DFT results

hexagonal IrRu2 in P-6m2 was studied in optB88-vdW, where its near-Fermi-level density of states (DOS, window half-width ≈ 0.2 eV) equals 0.866 states/eV per atom.

Within PBEsol, rhombohedral Al2ScYO6 in R-3 is found to have a compression modulus of 163 GPa.

rhombohedral MoY6O12 in R-3 (+1.5% shear deformation between [11-20] and [1-100]) was studied in DD-RSH-CAM+SOC, where its computed min. direct gap equals 4.839 eV.

Within SevenNet-l3i5+D3(BJ) (machine-learned potential), rhombohedral Ba3P2O8 in R-3m is found to have a cell volume per atom of 15 Å3/atom. When it is measured, the volume is 14.63 Å³/atom (300 K, diffraction).

monoclinic Ti2HfBa3P6 in C2/m was studied in r²SCAN, where its heat of formation equals -1.2 eV/atom.

Within HSE06, rhombohedral Al2PtSr in R-3m is found to have a computed VBM–CBM gap of 0.0 eV.

TaNbCu3Al3 in P4mm (+3% biaxial strain in the (001) plane) was studied in mBEEF, where its cell volume per atom equals 15 Å3/atom.

Ge7S5SeTe in R3m was studied in B3LYP+SOC, where its computed min. direct gap equals 0.920 eV.

cubic MgSiF6 in Fm-3m was studied in r²SCAN, where its effective mass of electrons equals 0.58 m_0.

ZrTa2Ge2Si4 in C222 was studied in r²SCAN, where its electron-phonon coupling strength λ equals 0.264 and its electron mean free path at room temperature equals 16.25 nm.

Within r²SCAN, Cu2Sb-type AlMnGe (at 10 GPa) is found to have a unit-cell parameter a of 3.756 Å, a c of 5.858 Å, a ρ_calc of 6.212 g/cm³, a mean distance to the closest neighbouring atom of 2.463 Å, a shortest Al–X distance (X in the first shell) of 2.443 Å and a longest Al–neighbour distance in the first coordination sphere of 2.658 Å. When AlMnGe (Cu2Sb type, P4/nmm) at ambient pressure is measured, a = 3.914, c = 5.933 Å. When AlMnGe (tetragonal, P4/nmm) at ambient pressure is measured, the density is 5.65 g/cm³.

double perovskite WZnBa2O6 (ε_biax = +1.2% in the (110) plane) was studied in r²SCAN, where its computed min. direct gap equals 3.491 eV.

Within PBEsol, tetragonal CrRb2H5 in P4/mmm (remark: not the ground state) is found to have a net spin moment of 0.4 μB per atom.

Within r²SCAN, SrRuGe3 in I4mm is found to have a heat of formation of -0.4 eV/atom.

Mg3SSe2 in Immm was studied in PET-OMAD-S (machine-learned potential) (remark: without LO-TO splitting), where its ω_max(Γ) equals 257 1/cm.

Within SCAN+rVV10, AuSeH in P-1 is found to have a heat of formation of -0.1 eV/atom.

tetragonal SnSrBa in P4/nmm was studied in PBEsol, where its computed min. direct gap equals 0.441 eV.

Within r²SCAN, orthorhombic Sn4CdZn3Sc4 in Imm2 is found to have a cell volume per atom of 20 Å3/atom.

Within r2SCAN+rVV10, Cu2MnGeS4 in I-4 is found to have a net spin moment of 0.0 μB per atom.

HfV2C2N in P3m1 was studied in r²SCAN, where its near-Fermi-level density of states (DOS, window half-width ≈ 0.2 eV) equals 0.355 states/eV per atom, its directionally averaged bare plasma frequency equals 3.452 eV, its intraband plasma frequency ω_p (E ∥ ab) equals 4.007 eV, its bare c-axis plasma frequency ω_p,c equals 1.909 eV, its ρ × λ (directional average) equals 15.73 10⁻¹⁶ Ω m² and its bulk resistivity × MFP, basal plane equals 11.81 10⁻¹⁶ Ω m².

TaAu in P4/nmm (+2.4% uniaxial strain along [100], other dimensions held) was studied in PET-OMAD-S (machine-learned potential), where its lowest q = 0 optical phonon frequency ν_opt (minus sign if imaginary) equals 45.06 1/cm.

monoclinic LiNa2N9 in C2/m was studied in r²SCAN, where its static dielectric constant equals 8.

Within SCAN, tetragonal Be2SrP2 in I4/mmm is found to have a cell volume per atom of 17 Å3/atom.

tetragonal CuRhIr2 in P4mm was studied in MS1, where its cell volume per atom equals 13 Å3/atom.